First-principles data

Gd2O3 (P-3m1), on the lattice of La2O3
functional: PBEsol0
net spin moment: 2.80 μ_B/atom

PbZrO3 (Pnma)
functional: HSE06@PBE
theoretical lowest direct bandgap: 3.796 eV

ScGe2SbTe5 (P3m1), +2% biaxial strain in the (0001) plane
functional: DFT-LDA
energy relative to the unstrained structure: 5.952 meV/atom
half-trace of the in-plane stress tensor (compression negative): 1.693 GPa

Cu2Co3Ni3 (R-3m)
functional: EAM (force field)
elastic stiffness constant C11: 219.6 GPa
elastic stiffness constant C12: 93.92 GPa
elastic stiffness constant C13: 55.91 GPa
elastic stiffness constant C33: 260.4 GPa
elastic stiffness constant C44: 24.54 GPa

CuBiSCl2 (Cmcm), -1% uniaxial strain along [100]
functional: DFT-LDA
remark: doubtful
harmonic mean of the directional hole effective masses: 0.994 mₑ

Ag3In3Bi2 (Pm), at 4.5 GPa
functional: r²SCAN
longest Ag bond length in the first coordination shell: 3.323 Å
relative volume variation: -7.670 %

NbTaCSi (P4/mmm)
functional: MACE-MPA-0 (machine-learned potential)
elastic stiffness constant C44: 67.23 GPa
Poisson's ratio (Voigt–Reuss–Hill average): 0.292
polycrystalline longitudinal sound velocity: 6.111 km s⁻¹
transverse sound velocity vt of the polycrystalline aggregate: 3.314 km s⁻¹
θD from elastic constants: 458.1 K

rock salt TlI
functional: DFT-LDA
incompressibility: 23 GPa
experiment: TlI (Cmcm): bulk modulus 17.1 GPa

B2 ScAl (Pm-3m), on the lattice of ScPt
functional: GGA-PBE
average DOS within approximately ±0.2 eV of the Fermi level: 0.373 states/eV per atom
VRH shear modulus G: 51.28 GPa
VRH-averaged elastic modulus E: 131.4 GPa
elastic stiffness constant C11: 120.0 GPa
elastic stiffness constant C12: 90.03 GPa
elastic stiffness constant C44: 109.2 GPa

MgZn2O3 (P-3m1), at 3 GPa
functional: GGA-PBE
theoretical band-gap energy: 1.80 eV
experiment: MgZn2O3 (alloy, P63mc): band gap 3.99 eV (film, optical transmission)

Al2PAs (P3m1), +2.4% shear strain between [0001] and [1-100]
functional: PBEsol+D3(BJ)-ATM
theoretical lowest direct bandgap: 1.863 eV

Au2O3 (Fdd2), +0.8% uniaxial strain along [001]
functional: GGA-PBEsol
harmonic mean of the directional hole effective masses: 2.069 mₑ
energy relative to the unstrained structure: 0.035 meV/atom
uniaxial stress σ (positive in tension): 0.352 GPa